Computed values

MgSn2P2 in Cmc21 was studied in GGA-PBEsol, where its density equals 4.510 g/cm³, its mean distance to the nearest neighbour equals 2.594 Å, its lattice constant a equals 4.011 Å, its lattice constant b equals 13.88 Å, its lattice constant c equals 8.563 Å and its mean distance from the P site to its first shell of neighbours equals 2.939 Å.
CdCoSnSe4 in I-4 was studied in r²SCAN (remark: not the ground state), where its density equals 5.269 g/cm³, its mean distance to the nearest neighbour equals 2.471 Å, its lattice constant a equals 5.847 Å, its lattice constant c equals 11.17 Å and its mean distance from the Co site to its 4 nearest neighbours equals 2.414 Å.
ZnPtRuZr in Pmmm, No. 47 was studied in r²SCAN, where its density equals 12.04 g/cm³, its mean distance to the nearest neighbour equals 2.700 Å, its lattice constant a equals 3.525 Å, its lattice constant b equals 4.091 Å, its lattice constant c equals 4.329 Å and its mean distance from the Pt site to its 14 nearest neighbours equals 2.923 Å.
Within r²SCAN, Nb₅ZrN₆ in R32, No. 155 is found to have a density of 7.992 g/cm³, a mean distance to the nearest neighbour of 2.227 Å, a lattice constant a of 5.161 Å, a lattice constant c of 17.29 Å and a mean distance from the Zr site to its 6 nearest neighbours of 2.278 Å.
HgBaRbSb in F4̄3m, No. 216 was studied in r²SCAN, where its density equals 5.982 g/cm³, its mean distance to the nearest neighbour equals 3.663 Å, its lattice constant a equals 8.459 Å and its mean distance from the Rb site to its 8 nearest neighbours equals 3.663 Å.
Within r²SCAN, La₂S₃ (dilanthanum trisulfide) in C2/c, No. 15 is found to have a density of 3.943 g/cm³, a mean distance to the nearest neighbour of 2.850 Å, a lattice constant a of 7.605 Å, a lattice constant b of 12.14 Å, a lattice constant c of 7.252 Å and a β of the conventional cell of 109.8 °. Experiment gives La2S3 (phase not stated) a density of 4.93 g/cm³.
Within r²SCAN, MgSrAsO₄F in C2/c, No. 15 is found to have a density of 4.318 g/cm³, a mean distance to the nearest neighbour of 1.838 Å, a lattice constant a of 6.849 Å, a lattice constant b of 9.181 Å, a lattice constant c of 7.153 Å and a β of the conventional cell of 112.7 °.
Within r²SCAN, Ni₂As in Fm3̄m, No. 225 is found to have a density of 8.022 g/cm³, a mean distance to the nearest neighbour of 2.347 Å, a lattice constant a of 5.420 Å and a mean distance from the Ni site to its 4 nearest neighbours of 2.347 Å.
Al5P2As2Sb in I-4m2 was studied in r²SCAN, where its density equals 3.370 g/cm³, its mean distance to the nearest neighbour equals 2.443 Å, its lattice constant a equals 4.027 Å, its lattice constant c equals 28.47 Å and its mean distance from the Al site to its 4 nearest neighbours equals 2.468 Å.
Within GGA-PBEsol, MgCa₂BaO in P4/mmm, No. 123 is found to have a density of 3.202 g/cm³, a mean distance to the nearest neighbour of 2.710 Å, a lattice constant a of 4.854 Å, a lattice constant c of 5.675 Å and a mean distance from the Ca site to its 2 nearest neighbours of 2.427 Å.
CdTl4Sb4S in R3m was studied in r²SCAN, where its density equals 6.841 g/cm³, its mean distance to the nearest neighbour equals 2.802 Å, its lattice constant a equals 4.655 Å, its lattice constant c equals 56.23 Å and its mean distance from the S site to its 4 nearest neighbours equals 2.733 Å.
Within r²SCAN, BeTe in F-43m (+0.75% uniaxial strain along [001]) is found to have a density of 4.981 g/cm³, a mean distance to the nearest neighbour of 2.455 Å, a shortest distance from Be to its first shell of neighbours of 2.455 Å, a longest distance from Be to its first shell of neighbours of 2.455 Å and a mean transverse strain of -0.204 %. In experiments on unstrained BeTe (zincblende, F-43m), the density is 5.09 g/cm³ (calculated density).
Mg₂Hg₂Se₃Te in P4̄m2, No. 115 was studied in r²SCAN, where its density equals 5.782 g/cm³, its mean distance to the nearest neighbour equals 2.643 Å, its lattice constant a equals 4.390 Å, its lattice constant c equals 12.14 Å and its mean distance from the Mg site to its 4 nearest neighbours equals 2.592 Å.
Ag2Fe2TeS3 in C2 was studied in r²SCAN (remark: not the ground state; doubtful), where its density equals 5.717 g/cm³, its mean distance to the nearest neighbour equals 2.241 Å, its lattice constant a equals 11.20 Å, its lattice constant b equals 5.809 Å, its lattice constant c equals 5.526 Å and its β of the conventional cell equals 117.0 °.
Within HSE, ScCdAsS in R3m, No. 160 is found to have a density of 4.063 g/cm³, a mean distance to the nearest neighbour of 2.540 Å, a lattice constant a of 4.253 Å, a lattice constant c of 20.70 Å and a mean distance from the Sc site to its 4 nearest neighbours of 2.576 Å.
Ga4Al3As3Sb4 in R3m was studied in r²SCAN, where its density equals 4.813 g/cm³, its mean distance to the nearest neighbour equals 2.534 Å, its lattice constant a equals 4.212 Å, its lattice constant c equals 72.19 Å and its mean distance from the As site to its 4 nearest neighbours equals 2.524 Å.
Au₄ScHfMg₂Sr₂ in C222, No. 21 was studied in r²SCAN, where its density equals 8.444 g/cm³, its mean distance to the nearest neighbour equals 2.893 Å, its lattice constant a equals 6.267 Å, its lattice constant b equals 12.38 Å, its lattice constant c equals 6.263 Å and its mean distance from the Au site to its 5 nearest neighbours equals 2.790 Å.
Within r²SCAN, Zr2CrFe3 in R-3m (remark: not the ground state; doubtful) is found to have a density of 7.319 g/cm³, a mean distance to the nearest neighbour of 2.668 Å, a lattice constant a of 5.043 Å, a lattice constant c of 12.42 Å and a mean distance from the Cr site to its 6 nearest neighbours of 2.531 Å.
Within r²SCAN, Hg₄ZnSSeTe₃ in Cm, No. 8 is found to have a density of 7.397 g/cm³, a mean distance to the nearest neighbour of 2.640 Å, a lattice constant a of 23.20 Å, a lattice constant b of 4.397 Å, a lattice constant c of 6.218 Å and a β of the conventional cell of 105.4 °.
Within r²SCAN, In2GaAl2N5 in Cm is found to have a density of 5.640 g/cm³, a mean distance to the nearest neighbour of 1.952 Å, a lattice constant a of 17.03 Å, a lattice constant b of 3.262 Å, a lattice constant c of 4.666 Å and a β of the conventional cell of 105.9 °.
Within r²SCAN, GaSc₂Mg in Fm3̄m, No. 225 is found to have a density of 3.782 g/cm³, a mean distance to the nearest neighbour of 2.971 Å, a lattice constant a of 6.861 Å and a mean distance from the Ga site to its 8 nearest neighbours of 2.971 Å.
ScAlGe₂O₇ in C2, No. 5 was studied in r²SCAN, where its density equals 4.399 g/cm³, its mean distance to the nearest neighbour equals 1.787 Å, its lattice constant a equals 6.345 Å, its lattice constant b equals 8.341 Å, its lattice constant c equals 4.789 Å and its β of the conventional cell equals 101.3 °.
Rh₂SrB₂ in Fddd, No. 70 was studied in r²SCAN, where its density equals 6.938 g/cm³, its mean distance to the nearest neighbour equals 2.297 Å, its lattice constant a equals 6.032 Å, its lattice constant b equals 9.398 Å, its lattice constant c equals 10.64 Å and its mean distance from the Sr site to its 18 nearest neighbours equals 3.221 Å. As measured, it has a = 5.989, b = 9.399, c = 10.672 Å (diffraction, on the paper's own axes).
Within GGA-PBEsol, TbOF in P4/nmm, No. 129 is found to have a density of 9.194 g/cm³, a mean distance to the nearest neighbour of 2.286 Å, a lattice constant a of 3.392 Å, a lattice constant c of 6.088 Å and a mean distance from the Tb site to its 9 nearest neighbours of 2.393 Å. Experimentally, TbOF (phase not stated) has a density of 7.89 g/cm³.